Calculated properties

Task: estimate the HSE06@PBE result for a (11-20) slab of Cd2SSe (space group R3m, #160) (4.2 Å film).
Answer: electron affinity 3.6 eV

Q: What does DFT (PBEsol) give for a (100) slab of tungsten molybdenum indium arsenide WMoIn2As2 (space group C2/m, #12) (4.7 Å film)?
A: The work function is 4.2 eV.

Q: What does PBE+D3(BJ) give for a sheet of Sc2F3Br3 (space group R3) (3 layers) (remark: doubtful)?
A: The ionization potential is 4.8 eV.

Q: What does DFT (PBE) give for a two-dimensional crystal of B2CSe (space group R3m, #160) (2 layers) (remark: doubtful)?
A: The ionization potential is 3.8 eV.

Q: What does vdW-DF-C09 give for N incorporated on the O sublattice (NO) (site 1 of 6) in hafnium zirconium oxide HfZr3O8 (space group Amm2, #38) (12.5% N)?
A: The net spin moment of the cell is 1 μB and the largest spin moment on one atom is 0.613 μB.

Q: What does PBE+D3 give for the indium gallium selenide InGaSe2 (space group R3m, #160) (remark: doubtful: it includes the strain energy of another functional's geometry)?
A: The formation energy is -0.5 eV per atom.

Q: What does DFT (PBE) give for a two-dimensional crystal of HfSSe (space group P3m1, #156) (3 layers) (remark: doubtful)?
A: The ionization potential is 5.8 eV.

Task: estimate the PBE+D3 result for a neutral Hg-on-Cd antisite (HgCd) (site 2 of 4) in Cd4HgSe2Te3 (space group Imm2, #44) (30-atom cell, from the pure elements) (remark: doubtful: it includes the strain energy of another functional's geometry).
Answer: formation energy 0.8 eV

Task: estimate the DFT-LDA result for Al3AsSb2 (space group Imm2) (remark: doubtful).
Answer: static dielectric constant 13

Q: What does Stillinger-Weber (force field) give for Hg4SeS3 (space group P-43m, #215)?
A: The bulk modulus is 64 GPa.

Q: What does revPBE give for the (10-10) surface of Al6SbAs5 (space group P31m) (18.3 Å film) (remark: doubtful: it includes the strain energy of another functional's geometry)?
A: The surface energy is 0.5 J/m².

Q: What does DFT (PBEsol) give for the (001) surface of rock-salt SnSe (space group Fm-3m) (6.0 Å film)?
A: The electron affinity is 3.6 eV.
In the lab, SnSe (orthorhombic (GeS-type, Pnma)) shows an electron affinity of 4.03 eV ((100) face, photoemission plus optical absorption).

Q: What does hybrid DFT (HSE06) give for a sheet of Pt3TeS2Se3?
A: The calculated band gap is 2.0 eV.

Task: estimate the DFT (PBEsol) result for the calcium aluminum lead silicide CaAl2PbSi (space group P3m1, #156).
Answer: density of states within about 0.2 eV of the Fermi level 0.258 states/eV per atom

Task: estimate the DFT-LDA result for a sheet of 1T-PtSe2 (space group P-3m1) (2 layers).
Answer: electron affinity 4.9 eV

Q: What does PBE+D3 give for a two-dimensional crystal of BiSbSeTe2 (space group R3m, #160) (2 layers) (remark: doubtful)?
A: The ionization potential is 4.9 eV.

Task: estimate the DFT (PBEsol) result for the (110) surface of L10 FeNi (space group P4/mmm) (7.0 Å film).
Answer: density of states within about 0.2 eV of the Fermi level 1.064 states/eV per atom, spin polarisation near the Fermi level -66.59 % and largest spin moment on one atom 2.914 μB

Task: estimate the DFT (PBEsol) result for the (110) surface of TaNbC2 (space group P4/mmm) (4.4 Å film) (remark: doubtful: it includes the strain energy of another functional's geometry).
Answer: surface energy 1.8 J/m²

Q: What does MACE-MPA-0 (machine-learned potential) give for MgCdZn2O4 (space group Amm2)?
A: The formation energy is -1.7 eV per atom.

Task: estimate the PBE+rVV10L result for the (111) surface of bcc Fe (space group Im-3m) (5.6 Å film).
Answer: net magnetic moment 2.5 μB per atom

Q: What does DFT (PBE) give for a (001) slab of barium copper oxide Ba2CuO3 (space group Immm, #71) (19.4 Å film)?
A: The surface energy is 0.5 J/m².

Task: estimate the DFT (PBE) result for a (100) slab of hafnium nickel silicide HfNi2Si2 (space group I4/mmm, #139) (7.4 Å film).
Answer: work function 4.4 eV

Task: estimate the DFT (r2SCAN) result for WMo3Te6S2 (space group Pm, #6).
Answer: hole mass (harmonic mean over directions) 1.611 m_e

Q: What does DFT-LDA give for Fe incorporated on the Nb sublattice (FeNb) in barium zirconium niobium oxide Ba2ZrNbO6 (space group Fm-3m, #225) (1 in 4) (remark: doubtful)?
A: The density of states within about 0.4 eV of the Fermi level is 0.195 states/eV per atom.